r²SCAN predicts that Hg2RhAl3 in R-3m (at 10 GPa) has a lattice parameter a of 5.405 angstrom, a cell length c of 11.45 angstrom, a mass per unit volume of 10.06 g/cm3, a mean nearest-neighbour distance of 2.587 angstrom and an average nearest-neighbor distance at the 16-coordinate Hg site of 3.064 angstrom.

r²SCAN gives In4Sn4Bi3Sb in P-43m (pressurized to 1 GPa) a lattice parameter a of 7.306 angstrom, a mass per unit volume of 7.165 g/cm3, a mean nearest-neighbour distance of 3.141 angstrom, a shortest Bi–neighbor distance in the first coordination shell of 3.188 angstrom, a maximum distance from Bi to its first-shell neighbors of 3.188 angstrom and a ΔV/V_0 of -2.500 %.

HSE06+D3 gives C30H12O4 in P-1 (at 8 GPa) a lattice parameter a of 8.320 angstrom, a cell parameter along the b axis of 8.901 angstrom, a cell length c of 11.00 angstrom, a mass per unit volume of 2.069 g/cm3, a mean nearest-neighbour distance of 1.205 angstrom and a shortest H–neighbor distance in the first coordination shell of 1.070 angstrom. Experiment gives C30H12O4 (P-1) a = 8.91, b = 9.404, c = 11.968 Å (single crystal, 100 K, synchrotron single-crystal X-ray diffraction, on the paper's own axes).

r²SCAN predicts that InGaPAs in Cm has a lattice parameter a of 13.61 angstrom, a cell parameter along the b axis of 4.089 angstrom, a cell length c of 7.078 angstrom, a mass per unit volume of 4.976 g/cm3, a mean nearest-neighbour distance of 2.444 angstrom and an angle between the a and c axes of the conventional cell of 100.0 deg.

r2SCAN+D3(BJ) predicts that C2H6Cl5TaTe in Cmc21 (pressurized to 2 GPa) has a lattice parameter a of 7.829 angstrom, a cell parameter along the b axis of 11.53 angstrom, a cell length c of 10.35 angstrom, a mass per unit volume of 3.668 g/cm3, a mean nearest-neighbour distance of 1.646 angstrom and a shortest H–neighbor distance in the first coordination shell of 1.084 angstrom. Experimentally, C2H6Cl5TaTe (Cmc21) has a = 8.023 Å (single crystal, 100 K, single-crystal X-ray diffraction, on the paper's own axes).

r2SCAN+rVV10 predicts that ordered Mo0.75W0.25Te2 in Imm2 has a lattice parameter a of 3.547 angstrom, a cell parameter along the b axis of 28.42 angstrom, a cell length c of 6.143 angstrom, a mass per unit volume of 8.007 g/cm3, a mean nearest-neighbour distance of 2.724 angstrom and a shortest Te–neighbor distance in the first coordination shell of 2.723 angstrom.

r²SCAN predicts that Ta3Ni4 in I4/mmm has a lattice parameter a of 3.144 angstrom, a cell length c of 19.41 angstrom, a mass per unit volume of 13.46 g/cm3, a mean nearest-neighbour distance of 2.577 angstrom, a shortest Ta–neighbor distance in the first coordination shell of 2.577 angstrom and a maximum distance from Ta to its first-shell neighbors of 3.151 angstrom.

HSE06 gives Pb4SnSe3Te2 in R-3m a lattice parameter a of 4.438 angstrom, a cell length c of 54.39 angstrom, a mass per unit volume of 7.732 g/cm3 and a mean nearest-neighbour distance of 3.108 angstrom.

r²SCAN predicts that Cd3Hg2ZnTe6 in Cm (+3% biaxial strain in the (001) plane) has a lattice parameter a of 20.57 angstrom, a cell parameter along the b axis of 4.726 angstrom, a cell length c of 8.998 angstrom, a mass per unit volume of 6.135 g/cm3, a mean nearest-neighbour distance of 2.801 angstrom and a shortest Zn–neighbor distance in the first coordination shell of 2.676 angstrom.

r²SCAN predicts that Sc3RuIr2Al3 in P-62m (-2.4% uniaxial strain along [0001]) has a lattice parameter a of 7.384 angstrom, a cell length c of 3.155 angstrom, a mass per unit volume of 7.819 g/cm3, a mean nearest-neighbour distance of 2.664 angstrom, a shortest Sc–neighbor distance in the first coordination shell of 2.773 angstrom and a maximum distance from Sc to its first-shell neighbors of 3.155 angstrom.

r²SCAN predicts that Pb2FeTaO6 in P4/mmm (-2.4% biaxial strain in the (110) plane) (remark: not the ground state) has a lattice parameter a of 3.977 angstrom, a cell length c of 7.909 angstrom, a mass per unit volume of 9.930 g/cm3, a mean nearest-neighbour distance of 2.105 angstrom, a shortest Fe–neighbor distance in the first coordination shell of 1.988 angstrom and a maximum distance from Fe to its first-shell neighbors of 2.004 angstrom.

r²SCAN predicts that Ta7Co6 in R-3m (-0.5% biaxial strain in the (0001) plane) has a lattice parameter a of 4.910 angstrom, a cell length c of 26.13 angstrom, a mass per unit volume of 14.79 g/cm3, a mean nearest-neighbour distance of 2.537 angstrom, a shortest Co–neighbor distance in the first coordination shell of 2.399 angstrom and a maximum distance from Co to its first-shell neighbors of 2.995 angstrom.

r²SCAN predicts that Rh3ReAs4 in Pm (+2% biaxial strain in the (001) plane) has a lattice parameter a of 5.798 angstrom, a cell parameter along the b axis of 3.598 angstrom, a cell length c of 6.118 angstrom, a mass per unit volume of 10.34 g/cm3, a mean nearest-neighbour distance of 2.458 angstrom and a shortest Rh–neighbor distance in the first coordination shell of 2.458 angstrom.

r²SCAN predicts that In4NP2As in Pmm2 (Pmm2 site ordering, fraction of unlike pairs = 29%) has a lattice parameter a of 4.063 angstrom, a cell parameter along the b axis of 4.065 angstrom, a cell length c of 11.34 angstrom, a mass per unit volume of 5.410 g/cm3 and a mean nearest-neighbour distance of 2.445 angstrom.

PBEsol predicts that IrCo4Ni in P3m1 has a lattice parameter a of 2.554 angstrom, a cell length c of 11.98 angstrom, a mass per unit volume of 11.94 g/cm3 and a mean nearest-neighbour distance of 2.451 angstrom.

r²SCAN gives NiAu5 in C2/m (remark: doubtful: two programs disagree under PBEsol) a lattice parameter a of 9.662 angstrom.